## tetragonal YNiP₂ (space group I4̄m2), (100) surface plane, 3.8 Å slab
PBEsol results
surface energy per unit area: 1.41 J m-2

## AgVF6 (space group C2/m), (100) surface, 7.8 Å film
MS1 results
remark: doubtful: it includes the strain energy of another functional's geometry
surface energy per unit area: 0.08 J m-2

## FeRh2Al3 (space group P4/mmm), neutral Fe-on-Rh antisite, 24-atom cell, from the pure elements
PBEsol results
E_f: 1.67 eV

## tetragonal CePdAl₃ (space group I4mm), (100) surface plane, 4.3 Å slab
HSE06 results
calculated band gap: 0.00 eV
observed: bulk CePdAl3 (alloy, I4mm): band gap 0 eV (metallic, no gap)

## tetragonal TaNi (space group P4/mmm), neutral vacant Ta site, 32 atoms/cell
r2SCAN results
mean outward displacement of first-shell atoms from the defect site: -0.065 angstrom
maximum atomic displacement in the host lattice: 0.190 angstrom

## tetragonal ScSi₂NbO₈ (space group I4̄), neutral vacant Nb site, 48 atoms/cell
r2SCAN+D3(BJ) results
total spin magnetic moment of the cell: 5 μB
highest spin moment of any atom: 0.814 μB

## monoclinic CdZn₂S₃ (space group Cm), Al substituting for Cd (site 2 of 2), 1 of 6 replaced
r2SCAN results
calculated maximum gap around the Fermi energy: 2.285 eV
calculated HOMO-LUMO gap: 0.000 eV

## MgZr, (001) film, about 10 Å thick ({100} on the underlying cubic axes)
HSE06 results
calculated band gap: 0.00 eV

## tetragonal YMn₂Si₂ (space group I4/mmm), (100) surface plane, 5.8 Å slab
HSE12 results
N(E) within ~0.2 eV of EF: 0.334 states/eV per atom
spin polarization near the Fermi level: 17.37 %
highest spin moment of any atom: 3.784 μB

## Ti3PtO (space group I4/mcm), Zr substituting for Ti (15-fold site), 16.7% Zr
BEEF-vdW results
N(E) within ~0.4 eV of EF: 1.006 states/eV per atom

## monoclinic vanadium ditelluride
r2SCAN+D3(BJ) results
V/N: 24.3 Å3/atom

## tetragonal titanium orthosilicate (space group I4₁md)
QSGW results
calculated band gap: 4.41 eV

## tetragonal In₇GaSb₈ (space group P4̄m2), Ge substituting for Sb (site 4 of 4), 12.5% Ge-doped
r2SCAN results
lattice parameter a: 4.549 angstrom
lattice parameter c: 25.90 angstrom
average bond length at the dopant site (4 nearest neighbors): 2.632 angstrom
relative change in volume per atom: -2.740 %

## orthorhombic SrSn₂Te₃ (space group Immm)
HSE06 results
lattice parameter a: 4.589 angstrom
b lattice parameter: 6.469 angstrom
lattice parameter c: 13.83 angstrom
density: 5.725 g/cm3
average nearest-neighbour interatomic distance: 3.207 angstrom
separation of the closest pair of atoms: 3.194 angstrom

## beta-Sr₂GeN₂, (110) surface plane, 4.8 Å slab
rev-vdW-DF2 results
CBM depth below vacuum: 1.97 eV

## Ta2W4Mo (space group Cm), (010) surface, 6.7 Å film
r2SCAN results
average nearest-neighbour interatomic distance: 2.702 angstrom
geometric slab thickness excluding atomic radii: 4.548 angstrom
separation of the closest pair of atoms: 2.650 angstrom

## orthorhombic Sc₃Ga₂N₅ (space group Immm), (001) surface plane, 7.7 Å slab
rMS-RPBEl results
CBM depth below vacuum: 2.50 eV

## Fe4Co5 (space group I4/mmm), (100) surface, 8.4 Å film
PBEsol results
total magnetic moment per atom: 2.20 Bohr magnetons per atom

## cubic Cs₂RbFeF₆ (space group Fm3̄m), (110) surface plane, 13.0 Å slab
PBEsol results
highest spin moment of any atom: 4.038 μB

## chalcopyrite MgSnSb₂, In substituting for Sn, 1 of 10 replaced
r2SCAN results
calculated maximum gap around the Fermi energy: 0.774 eV
calculated HOMO-LUMO gap: 0.000 eV

## IrPdCuGa (space group F-43m)
PBEsol results
N(E) within ~0.4 eV of EF: 0.432 states/eV per atom

## TiNb3CN3 (space group R3m), (11-20) surface, 4.6 Å film
r2SCAN+SOC results
N(E) within ~0.2 eV of EF: 0.567 states/eV per atom

## CoNi2Se4 (space group C2/m), (001) surface, 15.9 Å film
r2SCAN results
work function: 5.35 eV

## tetragonal Mg₅Ag₄Zn (space group P4/mmm)
HSE06 results
remark: doubtful: it includes the strain energy of another functional's geometry
ΔEf: -0.20 eV per atom